Calculated properties

crystal & symmetry & case & theory & remark & result & expt. \\
\hline
orthorhombic FeCoAu & Pmm2 & - & EAM (force field) & without LO-TO splitting & highest-frequency Γ mode without LO–TO splitting 243 cm-1 & - \\
tetragonal Ba$_2$ScTaO$_6$ & P4/mmm & - & GW (G₀W₀@PBE) & - & theoretical E$_g$^dir 2.575 eV & Ba2ScTaO6 (Fm-3m): band gap 4.66 eV (powder, diffuse reflectance) \\
cubic Zr & Fm-3m & - & AM05 & - & density of states N(E) averaged over approximately E$_F$ ± 0.2 eV 1.512 states/eV per atom; mean carrier speed at the Fermi energy 4.805 10⁵ m/s & - \\
cubic ordered Al$_{0.75}$Ga$_{0.25}$P & P-43m & under uniaxial strain of +1.5% in the [001] direction & LDA (VWN) & - & theoretical band gap 1.44 eV & - \\